DFT results

the lithium tantalum niobium oxide Li₂TaNbO₆ (R-3) (ε_biax = +4.5% in the (0001) plane) was studied in GGA-PBEsol (remark: doubtful), where its mean electron mass equals 0.59 electron masses. Within SCAN, CaSrSn2O6 (P4/mmm) (at 12 GPa) is found to have a calculated smallest direct gap of 3.281 eV. silver aluminum telluride (I-42d) was studied in GGA-PBE, where its volume equals 31.4 Å³ per atom. Experiment gives it a volume of 29.31 Å³/atom (diffraction). A nanosheet of vanadium chromium bromide VCrBr₆ (in the VCrCl₆ lattice) was studied in GGA-PBEsol, where its work function equals 5.28 eV.